DFT results

Formula & Symmetry & System & Functional & Remark & Result \\
\hline
Ta7Ru16Al9 & P4/mmm & - & r²SCAN & - & net magnetic moment 0.00 μB/atom \\
pyrochlore lanthanum hafnate & - & - & PBEsol ΔSCF, scaled to measurement & - & estimated energy of Ce³⁺'s lowest 4f-5d absorption 3.52 eV \\
MgSnO3 & Pnma & - & HSE06 & - & formation energy -2.06 eV/atom \\
HfAl2Ge2 & P-3m1 & - & r²SCAN & - & formation energy -0.15 eV/atom \\
Na8GdGa5Ge6O24(BH4)2 & P-4 & - & PBE0 & the magnetic order is undecided & net magnetic moment 0.13 μB/atom \\
Na2MgNb4O8 & P2/m & - & r²SCAN & - & volume 11.0 Å³/atom \\
CsNbHg6P13 & P-3 & - & r2SCAN+rVV10 & - & largest atomic moment 1.65 μB; magnetisation 0.00 T; lead of parallel spins over the best other order -150 meV per magnetic atom \\
Sr16Hf15TeO48 & P1 & compare: mixture & GGA-PBEsol & - & volume in PBEsol 13.55 Å³ per atom; formation energy in PBEsol -3.321 eV per atom \\
TiGeSe & P4/nmm & - & r²SCAN & - & formation energy -0.86 eV/atom \\
Cs6As2Se7 & P21/m & - & HSE06+D3 & - & calculated band gap 2.03 eV \\
ordered ZnSe0.2S0.8 & I-4 & - & r2SCAN+rVV10 & - & density 4.45 g/cm³; energy above competing phases 4 meV/atom; cohesive energy 3.28 eV/atom \\
Cd3(SH)S2Cl & C2/c & - & r2SCAN+rVV10 & - & net magnetic moment 0.00 μB/atom \\
KSr2YTe4 & Cmmm & - & r2SCANh & - & net magnetic moment 0.00 μB/atom \\
Cu3Ge2Nb2O12 & P1 & - & r2SCAN+U & - & largest atomic moment 0.74 μB; magnetisation 0.00 T; lead of parallel spins over the best other order -2 meV per magnetic atom \\
Co8OsO4(SO4)7 & Cmm2 & - & r2SCAN+U & - & volume 11.4 Å³/atom \\
scandium(III) telluride & P21/m & - & GGA-PBEsol & - & calculated band gap 0.00 eV \\